{"compound": "rhombohedral Ga₃Al₂P₂Sb₃", "space_group": "R3m, #160", "method": "DFT-r2SCAN", "lattice constant a [Å]": 4.149, "lattice constant c [Å]": 50.92, "density [g/cm³]": 4.530, "mean distance to the nearest neighbour [Å]": 2.493}
{"compound": "CdZn4SeTe4", "space_group": "R3m", "system": "+2.4% biaxial strain in the (10-10) plane, other dimensions held", "method": "DFT-HSE06", "computed smallest direct gap [eV]": 1.076, "energy relative to the unstrained cell [meV/atom]": 11.17, "mean in-plane stress, positive in tension [GPa]": 2.433}
{"compound": "trigonal CoNiCuAl₃", "space_group": "P3m1, #156", "system": "biaxially strained by -1.6% in the (112̄0) plane", "method": "DFT-PBEsol", "phonon-limited resistivity at 300 K [μΩ cm]": 8}
{"compound": "tetragonal HfPb₂SiO₈", "space_group": "I4̄m2, #119", "method": "DFT-r2SCAN", "volume [Å³/atom]": 13}
{"compound": "rhombohedral Pb₃SnSe₄", "space_group": "R3̄m, #166", "method": "optB88-vdW", "formation energy [eV/atom]": -0.6}
{"compound": "rhombohedral BaSrSTe", "space_group": "R3m, #160", "method": "PET-MAD-S 1.6 (machine-learned potential)", "lowest optical phonon at the zone centre (negative if imaginary) [cm⁻¹]": 81.64}
{"compound": "monoclinic NaRbBi₂Se₄", "space_group": "C2, #5", "method": "DFT-r2SCAN", "mean distance from the Se site to its 5 nearest neighbours [Å]": 3.106}
{"compound": "tetragonal IrO₂", "space_group": "P4₂/mnm, #136", "system": "uniaxial strain ∥ [100]: +2%", "method": "HISS+SOC", "remark": "without LO-TO splitting", "highest zone-center phonon frequency [cm-1]": 811, "experiment": "unstrained IrO2 (rutile, P42/mnm): highest zone-centre phonon 752 cm⁻¹ (Raman scattering)"}